Simulation summary

crystal  symmetry  case  method  remark  result  lab value
Ca2PBr  No. 166  -  DFT-LDA  -  CBM effective mass 0.41 m_e  -
SiGe  No. 186  +0.5% biaxial strain in the (10-10) plane  GFN1-xTB (tight binding)  without LO-TO splitting  top zone-centre optical mode 331 cm^-1  Si0.5Ge0.5 (diamond-type random alloy, Fd-3m): highest zone-centre phonon = 490 cm⁻¹ (film, 300 K, Raman scattering)
In3Al3P5Bi  No. 8  -  PBEsol+D3  -  hole effective mass (harmonic mean over directions) 0.190 m_e  -
2H-tungsten disulfide  No. 194  -1.5% uniaxial strain along [1-100]  rev-vdW-DF2  -  E(ε) − E(0) 3.093 meV/atom; uniaxial normal stress (compression negative) -3.582 GPa  -
Bi4Se3O4  No. 38  -  DFT (PBEsol)  without LO-TO splitting  top zone-centre optical mode 408 cm^-1  -
In2CF2  P-3m1  -  DFT (PBEsol)  -  second-order elastic constant C44 61.16 GPa; isotropic Poisson ratio (VRH) 0.322; polycrystalline longitudinal sound velocity 4.979 km s⁻¹; polycrystalline shear wave velocity 2.550 km s⁻¹; elastic Debye temperature θ_D 360.8 K  -
γ-MoC  P-6m2  -1% biaxial strain in the (0001) plane  TM  -  density of states within about 0.2 eV of the Fermi energy 0.203 states/eV per atom; average Fermi velocity 5.645 10⁵ m/s; E(ε) − E(0) 5.222 meV/atom; mean in-plane stress (negative in compression) -8.273 GPa  -
cesium niobate  No. 99  -  MACE-MPA-0 (machine-learned potential)  -  formation enthalpy -2.52 eV atom⁻¹  -
ZrSn2S4Se2  P3m1  +1.5% uniaxial strain along [11-20]  HSE06+D3(BJ)  -  lowest optical-branch frequency at the BZ center (negative for an imaginary mode) 26.85 cm^-1  -
SrMg2O3  No. 164  -  r2SCAN meta-GGA  -  CBM effective mass 0.72 m_e  -
Cu4Sn  I4/m  +0.8% biaxial strain in the (001) plane  HSE06 hybrid DFT  without LO-TO splitting  top zone-centre optical mode 188 cm^-1  -
MnFe3Ta2  No. 166  -  HSE06 hybrid DFT  -  calculated energy band gap 0.00 eV  -
silver aluminate  No. 122  -  DD-r2SCANH  -  calculated energy band gap 3.10 eV  AgAlO2 (Pna21): band gap = 2.95 eV (powder)
Zn3BeTe4  No. 215  -1.5% biaxial strain in the (001) plane  TM  -  calculated E_g^dir 1.915 eV  -
NiZnP  No. 129  -  PET-OMat-S (machine-learned potential)  -  second-order elastic constant C44 57.08 GPa; isotropic Poisson ratio (VRH) 0.323; polycrystalline longitudinal sound velocity 5.361 km s⁻¹; polycrystalline shear wave velocity 2.739 km s⁻¹; elastic Debye temperature θ_D 384.7 K  -
Te2As2S  No. 166  at 2 GPa  rev-vdW-DF2  -  length of lattice vector a 3.891 angstrom; lattice constant c 27.92 angstrom; calculated density 5.949 g/cm^3; average distance from each atom to its closest neighbor 2.750 angstrom; minimum first-shell distance around As 2.723 angstrom; longest As bond length in the first coordination shell 2.790 angstrom  -